Simulation summary

## Cd1 S4 Se2 Zn5 (space group P3m1)
DFT (r2SCAN) results
lattice constant a: 3.924 Å
lattice constant c: 19.36 Å
density: 4.666 g/cm³
mean distance to the nearest neighbour: 2.363 Å
shortest distance from S to its first shell of neighbours: 2.325 Å
longest distance from S to its first shell of neighbours: 2.492 Å

## Ga2 In2 S2 Se1 Te1 (space group Pm)
DFT (PBEsol) results
lattice constant a: 4.689 Å
lattice constant b: 3.973 Å
lattice constant c: 10.43 Å
density: 5.469 g/cm³
mean distance to the nearest neighbour: 2.452 Å
β of the conventional cell: 90.71 °

## orthorhombic Sb2Se3 (space group Pnma), +1% uniaxial strain along [001]
HSE06+D3 results
lattice constant a: 12.00 Å
lattice constant b: 3.956 Å
lattice constant c: 11.67 Å
density: 5.762 g/cm³
mean distance to the nearest neighbour: 2.620 Å
shortest distance from Sb to its first shell of neighbours: 2.580 Å
measured: Sb2Se3 (Pnma): a = 11.788, b = 3.979, c = 11.635 Å (300 K, powder XRD, on the paper's own axes); unstrained Sb2Se3 (Pnma): density = 5.848 g/cm³

## Fr1 Nb1 S4 Tl2 (space group I-42m), +0.8% uniaxial strain along [110]
DFT (r2SCAN) results
lattice constant a: 7.785 Å
lattice constant c: 8.618 Å
density: 5.424 g/cm³
mean distance to the nearest neighbour: 2.660 Å
shortest distance from Tl to its first shell of neighbours: 3.132 Å
longest distance from Tl to its first shell of neighbours: 3.151 Å

## Ba1 Cu3 O4 (space group Cmmm)
DFT (r2SCAN) results
lattice constant a: 5.508 Å
lattice constant b: 10.97 Å
lattice constant c: 3.954 Å
density: 5.447 g/cm³
mean distance to the nearest neighbour: 2.029 Å
shortest distance from Ba to its first shell of neighbours: 2.809 Å
measured: a = 5.54, b = 10.97, c = 3.94 Å (diffraction, on the paper's own axes)

## cadmium diarsenide (space group I4122), -0.8% uniaxial strain along [110]
DFT (r2SCAN) results
lattice constant a: 8.019 Å
lattice constant c: 4.726 Å
density: 5.733 g/cm³
mean distance to the nearest neighbour: 2.535 Å
shortest distance from Cd to its first shell of neighbours: 2.717 Å
longest distance from Cd to its first shell of neighbours: 2.724 Å
measured: unstrained CdAs2 (tetragonal, I4122): a = 7.954, c = 4.678 Å (300 K), density = 5.88 g/cm³

## Ni3 O4 (space group Cmmm)
DFT (r2SCAN) results
remark: not the ground state; doubtful
lattice constant a: 5.848 Å
lattice constant b: 7.870 Å
lattice constant c: 2.855 Å
density: 6.067 g/cm³
mean distance to the nearest neighbour: 1.906 Å
mean distance from Ni to its 6 nearest neighbours: 1.977 Å

## Cd2 Mg1 O4 Zn1 (space group Pm)
hybrid DFT (HSE06) results
lattice constant a: 5.470 Å
lattice constant b: 3.403 Å
lattice constant c: 5.988 Å
density: 5.639 g/cm³
mean distance to the nearest neighbour: 2.027 Å
β of the conventional cell: 90.05 °

## Bi2O2S (space group P-3m1), +2% biaxial strain in the (0001) plane
hybrid DFT (HSE06) results
lattice constant a: 4.032 Å
lattice constant c: 6.635 Å
density: 8.567 g/cm³
mean distance to the nearest neighbour: 2.415 Å
shortest distance from Bi to its first shell of neighbours: 2.275 Å
longest distance from Bi to its first shell of neighbours: 2.419 Å

## Mo1 S3 Se5 W3 (space group P3m1), at 4.5 GPa
r2SCAN+D3(BJ) results
lattice constant a: 3.207 Å
lattice constant c: 24.45 Å
density: 8.678 g/cm³
mean distance to the nearest neighbour: 2.452 Å
shortest distance from W to its first shell of neighbours: 2.400 Å
longest distance from W to its first shell of neighbours: 2.511 Å

## Ag1 Ga2 Pd1 Ti2 (space group P-6m2), at 12 GPa
DFT (r2SCAN) results
lattice constant a: 4.329 Å
lattice constant c: 5.375 Å
density: 8.557 g/cm³
mean distance to the nearest neighbour: 2.541 Å

## CsLi2Sb (space group Amm2)
DFT (PBEsol) results
lattice constant a: 6.469 Å
lattice constant b: 4.771 Å
lattice constant c: 8.260 Å
density: 3.499 g/cm³
mean distance to the nearest neighbour: 2.873 Å

## CdPbGePAs (space group P1)
DFT (r2SCAN) results
lattice constant a: 3.921 Å
lattice constant b: 5.232 Å
lattice constant c: 6.543 Å
density: 6.606 g/cm³
mean distance to the nearest neighbour: 2.536 Å
mean distance from Pb to its 4 nearest neighbours: 2.869 Å

## Ag1 Al4 Mg1 (space group C2/m), +2.4% biaxial strain in the (001) plane
DFT (r2SCAN) results
lattice constant a: 5.107 Å
lattice constant b: 8.885 Å
lattice constant c: 4.908 Å
density: 3.820 g/cm³
mean distance to the nearest neighbour: 2.832 Å
shortest distance from Al to its first shell of neighbours: 2.819 Å

## Na2 Ni1 O4 Zn1 (space group P2/m), +1.2% uniaxial strain along [100]
DFT (r2SCAN) results
lattice constant a: 5.317 Å
lattice constant b: 2.925 Å
lattice constant c: 5.508 Å
density: 4.806 g/cm³
mean distance to the nearest neighbour: 2.038 Å
shortest distance from Ni to its first shell of neighbours: 1.919 Å

## Ge3 O2 Se4 (space group P1), +2.4% biaxial strain in the (010) plane
DFT (r2SCAN) results
lattice constant a: 6.090 Å
lattice constant b: 5.945 Å
lattice constant c: 6.918 Å
density: 4.353 g/cm³
mean distance to the nearest neighbour: 2.046 Å
shortest distance from Ge to its first shell of neighbours: 1.775 Å